{"formula": "Co3Ge", "sg": "Pm-3m", "xc": "PET-OMat-S (machine-learned potential)", "mean atomic volume [A^3/atom]": 11.4}
{"formula": "Ge2Nb4GaSiSb4", "sg": "I-42m", "xc": "optB88-vdW", "remark": "doubtful: it includes the strain energy of another functional's geometry", "E_mix (ref. GeNb2SiSb2 and GeNb2GaSb2, both P-4m2) [meV per atom]": -8.012}
{"formula": "Cd4HgS4Se", "sg": "R3m", "xc": "Stillinger-Weber (force field)", "mean atomic volume [A^3/atom]": 25.5}
{"formula": "La3SnO", "sg": "Imm2", "xc": "PBEsol", "remark": "without LO-TO splitting", "highest Γ-point phonon frequency [cm^-1]": 342}
{"formula": "cadmium oxide", "sg": "I4/m", "case": "uniaxially strained by +3.6% along [100], zero transverse strain", "experiment": "unstrained CdO (rock salt, Fm-3m): smallest direct gap = 2.3 eV", "xc": "DD-r²SCANH", "calculated minimum vertical band gap [eV]": 2.083}
{"formula": "hexagonal close-packed aluminum", "case": "uniaxial strain ε = -0.8% along [0001]", "xc": "vdW-DF3-opt1", "electronic DOS in a window of about ±0.2 eV centered on the Fermi energy [states/eV per atom]": 0.410, "average electron speed at the Fermi level [10⁵ m/s]": 15.30, "E_strain [meV per atom]": 0.276, "uniaxial tensile stress (negative in compression) [GPa]": -0.806}
{"formula": "Rb2Na2HfTe4", "sg": "C222", "xc": "GW (G0W0 from r²SCAN)", "calculated electronic band gap [eV]": 3.63}
{"formula": "LiAgSe", "sg": "Pmn21", "xc": "HSE06", "calculated electronic band gap [eV]": 1.52}
{"formula": "YNi2Ga2C", "sg": "P4/mmm", "xc": "SCAN+rVV10", "electronic DOS in a window of about ±0.2 eV centered on the Fermi energy [states/eV per atom]": 0.396}
{"formula": "Au3Ag2", "sg": "C2/m", "case": "P = 8 GPa", "xc": "r2SCAN", "remark": "without LO-TO splitting", "highest Γ-point phonon frequency [cm^-1]": 172}
{"formula": "NiPtAl4", "sg": "P4/mmm", "xc": "LDA", "mean atomic volume [A^3/atom]": 15.7}
{"formula": "Y2PtAl3", "sg": "R-3m", "xc": "MS2", "mean atomic volume [A^3/atom]": 19.1}
{"formula": "TlAlPAs", "sg": "R3m", "xc": "HSE06", "mean atomic volume [A^3/atom]": 25.0}
{"formula": "ordered Ge0.3Si0.7", "sg": "Imm2", "case": "uniaxial strain ε = -0.5% along [010]", "experiment": "Ge0.3Si0.7 (alloy, Fd-3m): highest zone-centre phonon = 499 cm⁻¹ (film, Raman)", "xc": "HSE06", "remark": "without LO-TO splitting", "highest Γ-point phonon frequency [cm^-1]": 513}
{"formula": "ZrSSe", "sg": "P63mc", "xc": "r²SCAN+D3(BJ)", "ΔE relative to P3m1 [meV per atom]": 4.81}
{"formula": "nickel gallium sulfide", "sg": "C2/m", "case": "uniaxial strain ε = -4.5% along [010]", "xc": "HSE06", "net spin moment [μB/atom]": 0.00}
{"formula": "HgBeZn2S2Se2", "sg": "P2", "case": "shear strain of +1.5% between the [001] and [010] directions", "xc": "PBEsol", "remark": "without LO-TO splitting", "highest Γ-point phonon frequency [cm^-1]": 479}
{"formula": "AlInSi2O7", "sg": "C2", "xc": "SG4", "hole effective mass (harmonic mean over directions) [m_0]": 2.280}
{"formula": "Ag2HgSiS2Te2", "sg": "Fmm2", "xc": "LDA", "mean atomic volume [A^3/atom]": 25.5}
{"formula": "Mo2RuAl", "sg": "P4mm", "xc": "PBEsol", "ΔHf [eV per atom]": -0.13}
{"formula": "ordered BePbP1.5Sb0.5", "sg": "C2", "case": "in the Be2Sn2P3Sb lattice", "xc": "HISS+SOC", "remark": "doubtful", "calculated minimum vertical band gap [eV]": 0.472}
{"formula": "Pt3Pd3Ag3CdIn2", "sg": "Cmm2", "xc": "PBEsol", "ΔHf [eV per atom]": -0.27}
{"formula": "ordered BaMg0.5Cd0.5Ga3", "sg": "C222", "xc": "LDA", "ΔHf [eV per atom]": -0.43}
{"formula": "Ni3SnN", "sg": "Pm-3m", "case": "(111) plane strained biaxially by +3%", "xc": "HISS", "calculated electronic band gap [eV]": 0.00}
{"formula": "ordered Mg0.5Hg0.5S0.25Te0.75", "sg": "Pmm2", "xc": "r²SCAN-L", "hole effective mass (harmonic mean over directions) [m_0]": 0.261}
{"formula": "TiNiPd2", "sg": "P4/mmm", "case": "P = 3 GPa", "xc": "r2SCAN", "mean atomic volume [A^3/atom]": 13.5}
{"formula": "ordered Ba0.5Sr0.5YSe3", "sg": "Cm", "xc": "PBEsol", "calculated electronic band gap [eV]": 1.87}
{"formula": "NaSr2AsO", "sg": "P4/mmm", "xc": "PBEsol", "ΔHf [eV per atom]": -1.61}
{"formula": "Hf3TiO8", "sg": "I-42m", "xc": "DD-RSH-CAM", "calculated electronic band gap [eV]": 6.55}
{"formula": "Ti3NbC4", "sg": "R-3m", "xc": "PBEsol", "resistivity ρ at 300 K [μΩ-cm]": 19.3}
{"formula": "GaBi3SeTe5", "sg": "Pm", "xc": "r²SCAN+rVV10", "remark": "without LO-TO splitting", "highest Γ-point phonon frequency [cm^-1]": 185}
{"formula": "ZrNbF6", "sg": "Fm-3m", "xc": "PBEsol", "B0 [GPa]": 102}